Simulation summary

[PBE0] ordered Ge₀.₇Si₀.₃ (space group R3m): calculated minimum direct band gap = 1.637 eV
[r²SCAN+D3(BJ)] ordered In₀.₂₅Ga₀.₇₅S (space group P3m1): calculated minimum direct band gap = 1.684 eV
[DFT (PBEsol)] InScO₃ (space group P3m1), biaxially strained by -1.2% in the (112̄0) plane: calculated minimum direct band gap = 2.285 eV
[PBE0@PBE] ordered Cd₀.₅Zn₀.₅SnO₃ (space group R3), biaxially strained by +0.5% in the (0001) plane: calculated minimum direct band gap = 3.406 eV
[rev-vdW-DF2] MgPb₃O₄ (space group I4mm), biaxially strained by +2.25% in the (001) plane: calculated minimum direct band gap = 2.067 eV
[DFT (PBE)] In3P2As (space group I-4m2) (remark: doubtful: the gap is so narrow that the bands may be crossed or inverted): calculated minimum direct band gap = 0.076 eV
[r²SCAN+D3(BJ)] AsSI (space group Pnma): calculated minimum direct band gap = 1.851 eV
[r2SCAN meta-GGA] WSn₂ (space group P6₂22): calculated minimum direct band gap = 0.559 eV
[HSE06@PBE] ordered SnS₀.₅Se₁.₅ (space group P3m1): calculated minimum direct band gap = 1.535 eV
[HSEsol] cubic perovskite PbSnO₃ (space group Pm3̄m): calculated minimum direct band gap = 4.250 eV [experiment: PbSnO3 (Fd-3m): band gap = 2.8 eV (powder, UV-vis diffuse reflectance)]
[PBE+D3(BJ)] Li₄SrN₂ (space group I4₁/amd): calculated minimum direct band gap = 1.269 eV
[DFT (PBEsol)] Ga₅AlP₆ (space group P3m1), ε = +1% along [11̄00], all other strain components zero: calculated minimum direct band gap = 1.218 eV